h-BN (space group No. 194), strained +1.12% in shear between [11-20] and [1-100] | DFT (PBE) | computed direct band gap 3.505 eV; vs measured: BN (hexagonal layered, P63/mmc): smallest direct gap 6.36 eV (film, 300 K, photocurrent excitation spectroscopy)